layered LiCoO2 (R-3m), +1% uniaxial strain along [0001]; GW (G₀W₀@PBE); computed min. direct gap 1.916 eV
WMoSSe3 (P3m1, #156); LDA; computed min. direct gap 1.474 eV
CsRbLi4Cl6 (C2/m), +1% biaxial strain in the (001) plane; HSE06@PBE; computed min. direct gap 6.364 eV
SnGe3O8 (Immm, #71), +1.6% strain applied along the [010] axis; GGA-PBEsol; computed min. direct gap 1.101 eV
CsCu2Br3 (Cmcm), +1% uniaxial strain along [010]; PBE+D3; computed min. direct gap 1.493 eV [experimental value: unstrained CsCu2Br3 (Cmcm): optical gap = 3.89 eV (powder, photoluminescence excitation peak at room temperature)]
wurtzite MgSe; GW (G₀W₀@PBE); computed min. direct gap 4.142 eV [experimental value: MgSe (zinc blende, F-43m): band gap = 4.05 eV (300 K)]
SnSe2 (I-42d, #122), constrained to the GeSe2 lattice; HSE06@PBE; computed min. direct gap 1.872 eV [experimental value: unstrained SnSe2 (CdI2 type (C6), P-3m1): smallest direct gap = 1.62 eV (direct transition, optical absorption)]
hexagonal La2O3 (P-3m1, #164), ε_biax = +3% in the (0001) plane; r²SCAN; computed min. direct gap 4.337 eV [experimental value: La2O3 (C-form, Ia-3): optical gap = 5.6 eV (film, onset of strong absorption, UV absorption edge)]
B2NP (Pmm2, #25), pressurized to 1.5 GPa; LDA (remark: doubtful: the gap is so narrow that the bands may be crossed or inverted); computed min. direct gap 0.833 eV
MnPSe3 (R-3, #148), pressurized to 8 GPa; rev-vdW-DF2; computed min. direct gap 0.436 eV [experimental value: MnPSe3 (R-3) at ambient pressure: band gap = 2.29 eV (295 K, optical transmission)]
Ga3InN4 (R-3m, #166), pressurized to 20 GPa; vdW-DF-cx; computed min. direct gap 1.052 eV [experimental value: Ga3InN4 (alloy, P63mc): band gap = 2.55 eV (film, 105 nm, 295 K, optical transmission)]
Al4P3As (Cm, #8), under biaxial strain of +3.6% in the (001) plane, other dimensions fixed; GW (G₀W₀@PBE); computed min. direct gap 2.386 eV